First-principles data

TM gives AuGaSc (C2/m, monoclinic) (remark: doubtful: it includes the strain energy of another functional's geometry) a relative energy vs. the P-6m2 polymorph of 17.30 meV atom⁻¹.
GGA-PBEsol predicts that BaN3Ru (Pmc21, orthorhombic) has a mean atomic volume of 17.5 Å3/atom.
GGA-PBEsol predicts that a two-dimensional crystal of SSeW has a calculated electronic band gap of 1.82 eV.
r²SCAN gives CsNaO4Os (I-4, tetragonal) a mean atomic volume of 23.3 Å3/atom.
HSE predicts that Ba3As2S8 (P-3m1) (+1.5% biaxial strain in the (0001) plane) has an electron effective mass m* of 0.43 m₀.
In experiments on HgNa (Cmcm), the formation enthalpy is -0.2385 eV/atom (291 K, thermochemical data quoted from Bichowsky and Rossini). rSCAN predicts that α-HgNa (remark: doubtful: it includes the strain energy of another functional's geometry) has a formation energy of -0.27 eV atom⁻¹.
HSE03 predicts that NbSb (P213, cubic) has a mean atomic volume of 19.8 Å3/atom.
AM05+U gives fluorite-type AmO2 (remark: doubtful) a density of states N(E) averaged over approximately E_F ± 0.2 eV of 0.545 states/eV per atom, a mean Fermi speed of 3.199 10⁵ m/s and an electron spin polarization in an energy window around E_F of 100 %.